Formula & Symmetry & System & lab value & Method & Remark & Result \\
\hline
Li2CuW2O8 & P-1 & - & a = 4.962, b = 5.492, c = 5.884 Å (powder XRD, on the paper's own axes) & GGA-PBE & - & lattice constant a 5.092 Å; lattice constant b 5.475 Å; lattice constant c 5.972 Å; density 6.503 g/cm³; mean distance to the nearest neighbour 1.888 Å; mean distance from Li to its 5 nearest neighbours 2.073 Å \\
CuPt-ordered AsGa$_2$P & - & Si atom occupying a Ga lattice site (SiGa) (next to 1 As and 3 P), 7.14% Si & - & GGA-PBEsol & - & lattice constant a 3.929 Å; lattice constant c 19.20 Å; mean distance from the doped site to its 4 nearest neighbours 2.334 Å; change in volume per atom 0.223 % \\
HfZr & P$\bar{6}$m2 & - & - & GGA-PBEsol & - & density of states within about 0.2 eV of the Fermi level 0.925 states/eV per atom; mean Fermi velocity 3.054 10⁵ m/s \\
SiGe & P3m1 & - & Si0.5Ge0.5 (alloy, amorphous): optical gap 1.45 eV (film, hydrogenated a-Si,Ge:H, about 50 at.% Ge, glow discharge, Tauc plot) & GGA-PBE & - & computed band gap 0.42 eV \\
CNb$_4$P$_3$ & P3m1 & - & - & GGA-PBE & - & density of states within about 0.4 eV of the Fermi level 0.493 states/eV per atom \\
Al$_2$Ga$_2$Sr & C2/m & - & - & GGA-PBEsol & - & lattice constant a 11.85 Å; lattice constant b 4.415 Å; lattice constant c 8.844 Å; density 4.365 g/cm³; mean distance to the nearest neighbour 2.744 Å; β of the conventional cell 112.4 ° \\
ScBi2AlO6 & R3 & - & - & LDA & - & lattice constant a 5.499 Å; lattice constant c 13.63 Å; density 8.179 g/cm³; mean distance to the nearest neighbour 2.004 Å; mean distance from Bi to its 6 nearest neighbours 2.388 Å \\
Co$_9$Ir$_2$Rh & P$\bar{6}$2m & - & - & revPBE & - & volume 12.3 Å³ per atom \\
1T-titanium diselenide & - & - & - & LDA & - & density of states within about 0.4 eV of the Fermi level 0.370 states/eV per atom \\
HfReSi & P31m & neutral Hf-on-Re antisite (HfRe), 27-atom cell, from the pure elements & - & r²SCAN & - & defect formation energy 1.62 eV \\
HfSnO4 & P21/c & (001) surface, 8.0 Å film & - & r²SCAN & - & surface energy 1.66 J/m² \\
MoS$_4$W & P$\bar{3}$m1 & neutral interstitial Mo (Mo$_{\mathrm{i}}$), 48-atom cell & undoped MoS4W (alloy, P63/mmc): band gap 1.4 eV (photoluminescence at ambient conditions) & HSE & - & computed widest gap near the Fermi level 0.519 eV; computed gap between filled and empty levels 0.000 eV \\
SnPtSe4 & C2/m & sheet, 2 layers & - & rev-vdW-DF2 & - & ionization potential 5.55 eV \\
Janus SSeSn & - & - & - & PET-OMat-S+D3(BJ) (machine-learned potential) & - & energy of formation -0.45 eV per atom \\
ZnSiN$_2$ (zinc silicon nitride) & P3m1 & (11$\bar{2}$0) surface plane, 4.6 Å film & - & GGA-PBE & - & ionization potential 5.54 eV \\
Si$_2$TiZr & Pmc2$_1$ & Hf atom occupying a Zr lattice site (HfZr), 25% Hf & - & optB88-vdW & - & density of states within about 0.4 eV of the Fermi level 0.383 states/eV per atom \\
Ga2AlAs3 & P63mc & Cd substituting for Ga (site 2 of 2), 1 in 12 & - & LDA & doubtful: it includes the strain energy of another functional's geometry & substitution energy 1.12 eV \\
Br$_{12}$CsPb$_4$Tl$_3$ & Pm & - & - & GGA-PBE & - & volume 38.2 Å³ per atom \\
(010)-oriented γ-tellurium dioxide surface & - & 10.2 Å film & - & MACE-MPA-0 (machine-learned potential) & - & surface energy 0.32 J/m² \\
(001)-oriented CoGePdSi surface & P2$_1$ & 4.7 Å film & - & MACE-MPA-0 (machine-learned potential) & - & surface energy 0.98 J/m² \\
(110)-oriented AsCuN$_2$ surface & I$\bar{4}$2d & 9.6 Å film & - & HSE & - & computed band gap 0.52 eV \\
(11$\bar{2}$0)-oriented BaPtSb surface & P$\bar{6}$m2 & 11.3 Å film & - & SevenNet-l3i5 (machine-learned potential) & - & surface energy 0.50 J/m² \\
CNZr$_3$ & R3c & S atom occupying a C lattice site (SC), 1 in 6 & - & r²SCAN & - & lattice constant a 5.744 Å; lattice constant c 16.06 Å; mean distance from the doped site to its 6 nearest neighbours 2.477 Å; change in volume per atom 2.238 % \\
Fe$_2$Mn & Fmmm & - & - & GGA-PBEsol & - & lattice constant a 2.760 Å; lattice constant b 3.911 Å; lattice constant c 11.89 Å; density 8.619 g/cm³; mean distance to the nearest neighbour 2.394 Å; shortest distance between two atoms 2.394 Å \\
NbMn & Cmmm & (010) surface, 6.7 Å film & - & LDA & - & net moment 0.40 μB per atom \\
As$_2$PdPtSr & Cmme & - & - & GGA-PBE & - & density of states within about 0.4 eV of the Fermi level 0.484 states/eV per atom \\
Li$_2$NbO$_6$Ta & R3 & neutral Nb-on-Ta antisite (NbTa), 40-atom cell & - & GLLB-SC & - & computed widest gap near the Fermi level 6.049 eV; computed gap between filled and empty levels 6.049 eV \\
α-Ga$_4$GeO$_8$ & C2/m & - & a = 12.169, b = 3.005, c = 9.414 Å (diffraction, on the paper's own axes) & GGA-PBE & - & lattice constant a 12.43 Å; lattice constant b 3.049 Å; lattice constant c 9.532 Å \\
O$_6$Sn$_2$TiZr & R3m & - & - & MACE-MPA-0 (machine-learned potential) & - & energy of formation -2.49 eV per atom \\
(010)-oriented SSeZn$_2$ surface & Pmc2$_1$ & 20.5 Å film & - & PBE0@PBE & - & electron affinity 3.50 eV \\
LiGaS$_2$ (lithium gallium sulfide) & Pmn2$_1$ & (100) surface plane, 17.1 Å film & - & GGA-PBEsol & - & ionization potential 5.99 eV \\
(11$\bar{2}$0)-oriented Al$_5$AsP$_4$ surface & R3m & 7.9 Å film & - & LAK & - & ionization potential 6.04 eV \\